α-tantalum hemicarbide by r2SCAN-L -> volume 13.9 Å³/atom [measured: volume = 13.77 Å³/atom (293 K, diffraction)]
silver indium tin antimonide Ag4In3SnSb4 (space group Pm, monoclinic) by r2SCAN -> E_mix (ref. AgInSb and AgSnSb, both Ima2) -4.363 meV per atom
SiC (silicon carbide) (space group Cmmm, orthorhombic), at 8 GPa by r2SCAN+D3(BJ) -> cell length a 3.615 Å, unit-cell parameter b 9.565 Å, lattice parameter c 3.099 Å, volumetric mass density 2.486 g/cm^3, nearest-neighbor distance averaged over all atoms 1.603 Å, minimum distance from C to its nearest neighbors 1.364 Å [measured: SiC (2H wurtzite, P63mc) at ambient pressure: density = 3.2 g/cm³ (single crystal, X-ray density, X-ray diffraction)]
cubic Laves phase NbCo2, +3% biaxial strain in the (001) plane by r2SCAN -> volume 12.8 Å³/atom [measured: unstrained NbCo2 (Fd-3m): volume = 12.95 Å³/atom (diffraction)]
Rb2NbO3F (space group I4mm, tetragonal) by HSE06 -> calculated E_g^dir 3.881 eV
Cd2Hg2SeS3 (space group C2) by Stillinger-Weber (force field) -> wavenumber of the lowest-lying optical phonon at the Brillouin zone centre (negative if imaginary) 84.01 cm^-1
4H-silver (space group P63/mmc, hexagonal) by r2SCAN+D3(BJ) -> calculated band gap E_g 0.00 eV [measured: Ag (Fm-3m): band gap = 0 eV (a metal, no gap)]
niobium boride Nb3B4 (space group Immm, orthorhombic), -1.6% biaxial strain in the (100) plane by MACE-MPA-0 (machine-learned potential) -> volume 10.4 Å³/atom [measured: unstrained Nb3B4 (Immm): volume = 10.97 Å³/atom (diffraction)]